DFT results

C20H14S2 (space group P21/c) (at 2 GPa) was studied in SCC-DFTB+LJ (tight binding), where its calculated E_g (direct) equals 1.668 eV.
austenite (iron) was studied in MS-B86bl, where its calculated bandgap equals 0.00 eV. Measurements on it find a band gap of 0 eV (gamma, metallic, no gap).
Within PBEsol, Rb3KZn2Pb2 (space group Pm) is found to have an arithmetic mean of the Voigt and Reuss shear moduli of 6.34 GPa, a Young's modulus (Voigt–Reuss–Hill average) of 16.37 GPa, a ν_VRH of 0.291, a longitudinal sound speed in the polycrystalline material of 2.173 km/s and a transverse wave speed c_T in a polycrystalline solid of 1.179 km/s.
Within r2SCAN, Cs2PbClI3 (space group Immm) is found to have a calculated bandgap of 2.31 eV.
Within WC, lithium tetracyanoborate (space group P-43m) is found to have an atomic volume of 17.1 A^3/atom.
CmPd3 (space group Pm-3m) (-1.5% uniaxial strain along [110]) was studied in r2SCAN, where its net magnetization equals 0.00 μB/atom.
MgZn2HgSe4 (space group Fmm2) was studied in HSE06, where its atomic volume equals 25.4 A^3/atom.
Within BEEF-vdW, rock salt yttrium nitride (space group Fm-3m) (-0.5% biaxial strain in the (111) plane) is found to have an atomic volume of 14.7 A^3/atom. In the lab, unstrained YN (Fm-3m) shows a volume of 14.65 Å³/atom (diffraction).
Pb4CdSnS6 (space group P2/m) was studied in HSE06, where its calculated bandgap equals 0.38 eV.
Within r2SCAN, Sr4AuAg3 (space group Pmm2) is found to have an atomic volume of 31.0 A^3/atom.
Within r2SCAN, beta-cobalt tetraborate (spins ferromagnetic) is found to have a calculated bandgap of 1.98 eV.
Within TM, Pt3O8 (space group R-3) (+1% biaxial strain in the (0001) plane) is found to have an atomic volume of 10.7 A^3/atom.
C20H28Se4 (space group P-1) was studied in DD-PBE0, where its calculated bandgap equals 3.16 eV.
Mn2TiS4 (space group Cm) (+0.8% biaxial strain in the (001) plane) was studied in PBEsol+DMFT, where its calculated bandgap equals 0.00 eV.
Within r2SCAN+SOC, BaFeSeO6 (space group P312) (on the lattice of BaFeTeO6) is found to have a largest atomic spin magnetic moment of 1.871 μ_B and a largest orbital moment magnitude on any atom of 0.007 μ_B.
tetragonal SRO (space group I4/mcm) (+2.4% biaxial strain in the (100) plane) was studied in vdW-DF-C09, where its net magnetization equals 0.32 μB/atom. Measurements on unstrained SrRuO3 (orthorhombic perovskite, Pnma) find a saturation moment per atom of 0.28 μB.